First-principles data

Sr2Ca2Co3FeO12 in Pm | HSE06 hybrid DFT | calculated bandgap energy: 0.00 eV
Ca2CoNi3Ge4 in P-4m2 | r2SCAN meta-GGA | calculated bandgap energy: 0.00 eV
KNaAsSe3 in Cmcm | HSE06 hybrid DFT | calculated bandgap energy: 0.00 eV
KTlAg2Br6 in R3 | HSE06 hybrid DFT | calculated bandgap energy: 1.27 eV
Cs3Mo2O6F3 in P63/mmc | HSE06 hybrid DFT | calculated bandgap energy: 5.70 eV
Mg2In in Pnma | r2SCAN meta-GGA | calculated bandgap energy: 0.00 eV; vs observed: Mg2In (P-62m): band gap = 0 eV (a metal, no gap)
C18H20N8NiO2 in P-1 | HSE06 hybrid DFT | calculated bandgap energy: 3.60 eV
ScZr5C6 in C2/m | r2SCAN meta-GGA | calculated bandgap energy: 0.00 eV
CeSi2P6 in Cmc21 | HSE06 hybrid DFT | calculated bandgap energy: 1.42 eV
CsGaGeSe3 in Cmcm | HSE06 hybrid DFT | calculated bandgap energy: 1.01 eV
Tl2ZnGeS4 in I-42m | r2SCAN+rVV10 | calculated bandgap energy: 0.98 eV
niobium mononitride in P-62m | HSE06 hybrid DFT | calculated bandgap energy: 0.00 eV; vs observed: NbN (Fm-3m): band gap = 0 eV (a metal, no gap)
SmDy2YN4 in P2/m | r2SCAN meta-GGA (remark: 4f levels left out) | calculated bandgap energy: 0.34 eV
SrSn2F6 in C2/c | HSE06 hybrid DFT | calculated bandgap energy: 4.63 eV
CaYAgTe3 in C2/m | HSE06 hybrid DFT | calculated bandgap energy: 0.97 eV
Ba2CoRhO6 in I4/mmm | HSE06 hybrid DFT | calculated bandgap energy: 0.00 eV